Task: estimate the r²SCAN+D4 result for Xe (Im3̄m) (at a pressure of 1.5 GPa).
Answer: calculated band gap 7.02 eV
As measured, Xe (Fm-3m) at ambient pressure has a band gap of 9.3 eV (6 K, Wannier fit to the exciton series in reflectivity).

Task: estimate the PET-OMAD-S (machine-learned potential) result for Lu3Rh2Pt (P4/mmm).
Answer: bulk modulus 127 GPa

Q: What does r2SCAN give for Cd₃SSe₂ (P3m1)?
A: The formation energy is -0.76 eV/atom.

Task: estimate the rev-vdW-DF2 result for Ga8Te5Se3 (Pm) (Pm order with 19% unlike pairs).
Answer: energy relative to the Pm order with 36% unlike pairs 0.197 meV/atom

Q: What does PET-MAD-S 1.6+D3(BJ) (machine-learned potential) give for SiSe2 (P-3m1)?
A: The volume is 21.3 Å³/atom.
In the lab, SiSe2 (Ibam) shows a volume of 28.28 Å³/atom (diffraction).

Task: estimate the AM05 result for ZrTaNb6 (Amm2) (+1.2% shear strain between [001] and [010]).
Answer: density of states within about 0.2 eV of the Fermi level 1.530 states/eV per atom

Q: What does r²SCAN+D3(BJ) give for Zr₂Pt₃S₅Se₅ (P3m1)?
A: The lattice constant a is 3.669 Å, the lattice constant c is 27.89 Å, the density is 6.757 g/cm³ and the mean distance to the nearest neighbour is 2.511 Å.

Q: What does GFN1-xTB (tight binding) give for Ru₇Pt intermetallic (P6̄m2)?
A: The bulk modulus is 185 GPa.

Task: estimate the r2SCAN result for ordered HgSnS₁.₅Te₀.₅ (Cm).
Answer: formation energy -0.25 eV/atom

Q: What does r²SCAN+D4 give for Al₆TeSe₂S₃ (P3m1) (same cell size and shape as Ga₆TeSe₂S₃)?
A: The calculated band gap is 0.76 eV.

Task: estimate the LDA result for In2Ge2Te7 (C2/m) (remark: doubtful: it includes the strain energy of another functional's geometry).
Answer: formation energy 0.02 eV/atom

Q: What does vdW-DF-cx give for FeNi intermetallic (Pm3̄m) (same cell size and shape as FePd)?
A: The density of states within about 0.2 eV of the Fermi level is 1.842 states/eV per atom, the mean Fermi velocity is 2.404 10⁵ m/s, the spin polarisation near the Fermi level is -80.45 % and the largest spin moment on one atom is 2.983 μB.
Experimentally, unstrained FeNi (alloy, Fm-3m) has an ordered moment of 2.6 μB (for Fe, neutron diffuse scattering).